Calculated properties

Within HSE06, L10 CoPt [P4/mmm] (remark: doubtful: it relaxed to a cell whose proportions differ from the given one's by over 8%) is found to have a volume per atom of 14.2 Å3/atom. Measurements on CoPt (P4/mmm) find a volume of 13.34 Å³/atom (diffraction). Within PET-OMat-S (machine-learned potential), Pb<sub>2</sub>Si<sub>7</sub>C [No. 160] is found to have a volume per atom of 21.9 Å3/atom. Within rev-vdW-DF2, Xe [No. 225] is found to have a theoretical electronic band gap of 6.01 eV. In the lab, Xe (solid, Fm-3m) shows a band gap of 9.33 eV. Fe<sub>2</sub>K<sub>6</sub>O<sub>5</sub> [No. 8] was studied in HSE06, where its theoretical electronic band gap equals 2.70 eV. NbNi5 [F-43m] was studied in rev-vdW-DF2 (remark: doubtful: it includes the strain energy of another functional's geometry), where its formation energy per atom equals -0.22 eV atom⁻¹. Within RPA@PBEsol, CuCoIrTi [No. 216] (remark: doubtful: it includes the strain energy of another functional's geometry) is found to have a formation energy per atom of -0.29 eV atom⁻¹. Within PET-OMat-S (machine-learned potential), GdPdAl [Pnma] (remark: without LO-TO splitting) is found to have a highest-frequency Γ mode without LO–TO splitting of 258 cm⁻¹. Within TASK, Zr<sub>2</sub>Ba<sub>2</sub>S<sub>5</sub> [No. 123] is found to have an electronic DOS in a window of about ±0.2 eV centered on the Fermi energy of 0.385 states/eV per atom. Within PET-OMat-S (machine-learned potential), SnNiTmLi [No. 216] is found to have an isotropic aggregate V<sub>P</sub> of 4.367 km/s, a shear sound speed (polycrystalline) of 2.616 km/s and a Θ<sub>D</sub> (elastic) of 334.7 K. Within vdW-DF-cx, Ir<sub>4</sub>Sc<sub>3</sub>HfCa<sub>2</sub> [No. 21] is found to have an electronic DOS in a window of about ±0.2 eV centered on the Fermi energy of 0.439 states/eV per atom. Within r2SCAN, TlVBr6 [F-43m] is found to have a volume per atom of 33.2 Å3/atom. Within TASK, Ca2Li4Zn3Ga [P-4m2] is found to have a theoretical electronic band gap of 0.00 eV. Within r2SCAN, Ag2PbSSe2 [Cmc21] is found to have a mass per unit volume of 6.129 g/cm³, an average nearest-neighbor distance ⟨d<sub>NN</sub>⟩ of 2.580 Å, a unit-cell parameter a of 12.90 Å, a unit-cell parameter b of 7.375 Å, a c-axis lattice parameter of 6.980 Å and a mean distance d<sub>avg</sub> of the 4 nearest atoms from the Pb site of 2.636 Å. Within HSE06, Rh<sub>4</sub>Y<sub>3</sub>CeP<sub>4</sub> [No. 5] (+1% biaxial strain parallel to (001)) (remark: doubtful: the average over energy may be far from the value at the Fermi level itself, and can even change the other way) is found to have an electronic DOS in a window of about ±0.4 eV centered on the Fermi energy of 0.431 states/eV per atom. Within PBEsol, Sn2BiSbS5 [Cmc21] is found to have a formation energy per atom of -0.30 eV atom⁻¹. Within r2SCAN, PbLa<sub>2</sub>CaO<sub>6</sub> [No. 148] is found to have a formation energy per atom of -2.85 eV atom⁻¹. Within LDA, W<sub>4</sub>Nb [No. 87] is found to have an electronic DOS in a window of about ±0.2 eV centered on the Fermi energy of 0.400 states/eV per atom. TlSrO<sub>6</sub>Br [No. 149] was studied in PBEsol (remark: doubtful: two programs disagree under PBEsol), where its volume per atom equals 14.5 Å3/atom. TlHoSe<sub>2</sub> [No. 166] was studied in r2SCAN, where its net spin moment equals 1.00 μB per atom. Within r2SCAN+D3(BJ), VSn2Se6 [C2/m] is found to have a unit-cell parameter a of 19.77 Å, a unit-cell parameter b of 3.705 Å, a c-axis lattice parameter of 5.945 Å, a mass per unit volume of 5.814 g/cm³, an average nearest-neighbor distance ⟨d<sub>NN</sub>⟩ of 2.610 Å and a lattice angle β of the conventional cell of 90.26 deg. Within HSE06, Ga<sub>2</sub>MnSe<sub>4</sub> [No. 82] (+0.5% axial strain in the [001] direction) is found to have a volume per atom of 25.6 Å3/atom. Experimentally, unstrained Ga2MnSe4 (I-4) has a volume of 24.76 Å³/atom (diffraction). Within HSE06, Al<sub>6</sub>Ba<sub>5</sub> [No. 187] is found to have a single-crystal elastic constant C33 of 55.47 GPa, a single-crystal elastic constant C44 of 15.36 GPa, a Poisson's ratio (Voigt–Reuss–Hill average) of 0.231, an isotropic aggregate V<sub>P</sub> of 3.687 km/s, a shear sound speed (polycrystalline) of 2.180 km/s and a Θ<sub>D</sub> (elastic) of 225.1 K. PdPt<sub>2</sub>Ca<sub>3</sub>Sr [No. 160] (R3m-ordered, unlike-pair fraction 50%) was studied in HISS, where its electronic DOS in a window of about ±0.4 eV centered on the Fermi energy equals 0.265 states/eV per atom. Ag4SnBi [F-43m] was studied in LDA, where its volume per atom equals 20.0 Å3/atom.